Calculations on CsErCdTe3 (space group Cmcm, No. 63) (+1.5% uniaxial deformation along [001], cell otherwise fixed) with DFT-PBEsol yield a calculated band gap of 0.0 eV.

With DFT-HSE06, we obtain for K2MgCl2I2 (space group I4/mmm, No. 139) (under 0.5 GPa) a calculated smallest direct gap of 4.774 eV and a median energy of the optical transitions of 9.279 eV.

With DFT-PBEsol, we obtain for Ba2AgAl (space group R3m, No. 160) a density of states within about 0.2 eV of the Fermi level of 0.791 states/eV per atom and a mean Fermi velocity of 2.671 10⁵ m/s.

Calculations on gallium sesquisulfide (Ga2S3) (space group I41md, No. 109) with DFT-r2SCAN yield a volume of 24 Å³ per atom. Experiment gives Ga2S3 (Cc) a volume of 21.34 Å³/atom (294 K, diffraction).

With DFT-r2SCAN, we obtain for Pb6SSe4Te (space group P3m1, No. 156) (under biaxial strain of +1.2% in the (0001) plane) a volume of 30 Å³ per atom.

Calculations on TlMnF3 (space group Pm-3m) (-1% uniaxial strain along [001]) with B3PW91 yield a magnetic moment of 0.0 μB per atom.

With HSE06+BSE, we obtain for copper(I) dicyanamide (CuC2N3) (space group Cmcm, No. 63) (+1.2% shear deformation between [001] and [100]) a binding energy of the lowest direct exciton of 0.500 eV, a reflectance at 589 nm of 17.36 % and a refractive index at 589 nm of 2.429.

With PET-MAD-S 1.6 (machine-learned potential), we obtain for RbZn2Cl5 (space group C2, No. 5) a bulk modulus of 9 GPa.

With DFT-HSE06, we obtain for Cs2CuMnI5Cl (space group Fmm2, No. 42) (UUD spin structure) a calculated band gap of 1.0 eV.

Calculations on BaNa6As (space group R-3m, No. 166) with DFT-r2SCAN yield a density of 2.083 g/cm³, a mean distance to the nearest neighbour of 3.195 Å, a lattice constant a of 5.242 Å, a lattice constant c of 35.20 Å and a mean distance from the As site to its 8 nearest neighbours of 3.094 Å.

With DFT-HSE06, we obtain for KTlAu2I4 (space group I222, No. 23) (under biaxial strain of -1.2% in the (010) plane) a lattice constant a of 8.454 Å, a lattice constant b of 8.727 Å, a lattice constant c of 8.951 Å, a density of 5.758 g/cm³, a mean distance to the nearest neighbour of 2.828 Å and a shortest distance from Tl to its first shell of neighbours of 3.540 Å.

With PET-OMat-S (machine-learned potential), we obtain for Hf3Nb3Ir2 (space group Pmm2) a shear modulus (Hill average) of 61.69 GPa, a Young's modulus (Hill average) of 166.1 GPa, a Poisson's ratio (Hill average) of 0.346, a longitudinal speed of sound in a polycrystal of 4.396 km/s, a transverse speed of sound in a polycrystal of 2.133 km/s and an elastic Debye temperature of 270.5 K.